First-principles data

orthorhombic Ag$_{3}$NbSe$_{2}$Te$_{2}$ (Fmm2, #42) was studied in PBEsol, where its atomic volume equals 24.8 Å3/atom.
cubic Ta$_{15}$Ru intermetallic (Pm-3m, #221) (at p = 10 GPa) was studied in AM05, where its DOS near E$_{F}$ (about ±0.4 eV) equals 1.113 states/eV per atom.
orthorhombic HfTi$_{7}$N$_{8}$O$_{4}$ (Imm2, #44) (in the HfZr$_{7}$N$_{8}$O$_{4}$ lattice) was studied in PBEsol, where its computed bandgap equals 0.84 eV.
Na5HCl4 (I4/mmm) was studied in PBEsol, where its single-crystal elastic constant C13 equals 11.01 GPa, its single-crystal elastic constant C33 equals 52.44 GPa, its single-crystal elastic constant C44 equals 12.51 GPa, its ν$_{H}$ equals 0.245, its v$_{L}$ (polycrystal) equals 4.724 km s⁻¹ and its v$_{t}$ (polycrystal) equals 2.747 km s⁻¹.
MgSr (Pm-3m) was studied in TPSS, where its formation energy equals -0.05 eV atom⁻¹.
tetragonal In$_{3}$B$_{2}$P$_{5}$ (P4/mmm, #123) was studied in PET-OMat-S (machine-learned potential), where its formation energy equals 0.52 eV atom⁻¹.
monoclinic sodium lithium yttrium sulfide (NaLi$_{2}$Y$_{3}$S$_{6}$) (C2/m, #12) was studied in r2SCAN, where its mean distance between the sodium site and the 6 closest atoms equals 2.825 Å.
tetragonal CBrN (I4mm, #107) was studied in rVV10 (remark: without LO-TO splitting), where its highest optical phonon frequency at Γ equals 2160 cm-1. When CBrN (Pmmn) is measured, the highest zone-centre phonon is 2190 cm⁻¹ (polycrystal, 78 K, Raman).
Within r2SCAN, Sc2Ni2Ge3 (Cmcm) (-0.5% biaxial strain in the (001) plane) is found to have a DOS near E$_{F}$ (about ±0.4 eV) of 0.434 states/eV per atom, a ΔE vs. the undeformed cell of 0.613 meV/atom and a mean in-plane stress σ$_{∥}$ (positive = tensile) of -1.218 GPa.
Within mBEEF, tetragonal Ba$_{3}$LaZn$_{4}$ intermetallic (P4/mmm, #123) is found to have a DOS near E$_{F}$ (about ±0.2 eV) of 0.772 states/eV per atom.
Within PBEsol+DMFT, fcc Fe (Fm-3m) (-1.5% uniaxial strain along [110]) is found to have a largest local d moment surviving at long times in the paramagnet of 1.807 μB, a maximum instantaneous local moment of a d shell of 2.409 μB and a quasiparticle mass enhancement of 4.529.
orthorhombic In$_{5}$N$_{2}$Sb$_{3}$ (Imm2, #44) (under uniaxial strain of -1.6% in the [010] direction) was studied in LDA, where its computed bandgap equals 0.00 eV.